Calculated properties

We ran hybrid DFT (HSE06) on N substituting for O (site 2 of 3) in BaTiO3 [Pmm2] (under +0.8% of biaxial strain in the (100) plane, 1 in 24) and found that its calculated HOMO-LUMO gap is 2.000 eV, its net magnetic moment of the simulation cell (spin only) is 1 μB and its maximum local spin moment is 0.612 μB.

When the (10-10) surface of gallium fluoride [R-3c, rhombohedral] (t_film = 5.7 Å) is calculated with HSE06@PBE, the ionization potential (IP) is 11.62 eV.

When the (100) surface of potassium tetrafluorogallate [I-4m2, tetragonal] (t_film = 11.2 Å) is calculated with PET-MAD-S 1.6 (machine-learned potential), the surface energy is 0.11 J m-2.

When the (11-20) surface of HgZnSSe [P3m1, trigonal] (t_film = 6.0 Å) is calculated with DFT (PBEsol), the ionization potential (IP) is 5.79 eV.

When the Sn_Ge× defect (4-fold site) in SnGe4SiN8 [C2/m, monoclinic] (28-site supercell, all Δμ = 0 relative to the elemental phases) is calculated with DFT (r2SCAN), the formation energy E_f is 0.72 eV.

We ran DFT (PBEsol) on the (001) surface of NaCl-type lutetium bismuthide (t_film = 18.4 Å) and found that its WF is 4.12 eV.

We ran DFT (PBEsol) on TiNbMoSi6 [P2] and found that its electronic density of states near the Fermi level (within about 0.4 eV) is 0.335 states/eV per atom.

When Pt2SSe2Te [P3m1, trigonal] is calculated with PBE+D3(BJ), the calculated bandgap is 0.00 eV.

We ran r²SCAN+rVV10 on the (001) surface of Al2Ge2O7 [C2/c] (9.1 Å film) (remark: doubtful: it includes the strain energy of another functional's geometry) and found that its surface energy is 1.49 J m-2.

We ran optB88-vdW on Hf3Zr3C2N4 [Pm, monoclinic] and found that its electronic density of states near the Fermi level (within about 0.4 eV) is 0.271 states/eV per atom.

We ran DFT (PBEsol) on the (11-20) surface of Ga3PAs2 [P3m1, trigonal] (t_film = 9.9 Å) and found that its electron affinity χ is 4.32 eV.

When TaWSe4 [P-3m1, trigonal] is calculated with rev-vdW-DF2, the electronic density of states near the Fermi level (within about 0.4 eV) is 0.372 states/eV per atom.

We ran r²SCAN+rVV10 on the Al_Sc× defect in ScGaAlInO6 [R3, rhombohedral] (40-site supercell, all Δμ = 0 relative to the elemental phases) and found that its formation energy E_f is 1.81 eV.

In experiments on GeTe (R3m), the formation enthalpy is -33.5 kJ/mol. We ran DFT (LDA) on cubic GeTe [Fm-3m] (remark: doubtful: it includes the strain energy of another functional's geometry) and found that its formation energy from the elements is -0.09 eV atom⁻¹.

When the (111) surface of cuprous oxide [Pn-3m, cubic] (t_film = 7.3 Å) is calculated with DFT (PBEsol), the surface energy is 0.94 J m-2.

We ran MACE-MPA-0+D3(BJ) (machine-learned potential) on Mg2CdZnO4 [P3m1, trigonal] and found that its average volume per atom is 13.0 Å3/atom.

We ran DFT (PBE) on the V_Sc× defect in ScTaFeCo [P4mm, tetragonal] (32-site supercell, all Δμ = 0 relative to the elemental phases) and found that its formation energy E_f is 2.65 eV.

We ran DFT (PBEsol) on Ga substituting for Cd (site 1 of 5) in Cd5Zn3S4Se4 [Cm] (20% Ga) (remark: doubtful) and found that its calculated maximum gap around the Fermi energy is 0.265 eV.

We ran DFT (LDA) on the (100) surface of HfGeO4 [Cmmm] (12.9 Å film) and found that its ionization potential (IP) is 8.19 eV.

When the Li_i× defect in WVS4 [P-6m2, hexagonal] (24-atom supercell) is calculated with DFT (r2SCAN) (remark: doubtful: the cells may differ in a second way, such as a distortion that only some of them made, so their differences needn't come from the stated change), the electronic density of states near the Fermi level (within about 0.4 eV) is 0.185 states/eV per atom.

When a 2D sheet of VSnSe4 is calculated with DFT (PBE), the WF is 5.36 eV.

When CdZnSe2 (alloy, F-43m) is measured, the band gap is 2.1 eV (experimental value quoted from Adachi's 2009 compilation). When CdZnSe2 [Pmc21] is calculated with HSE06@PBE, the calculated bandgap is 1.79 eV.

As measured, SiO2 (amorphous) has an ionisation energy of 9.4 eV. We ran DFT (PBEsol) on the (0001) surface of low quartz (silica) (t_film = 5.5 Å) and found that its ionization potential (IP) is 8.25 eV.

When the (100) surface of CdZnF4 [Cmmm, orthorhombic] (t_film = 13.9 Å) is calculated with RPBE, the ionization potential (IP) is 8.21 eV.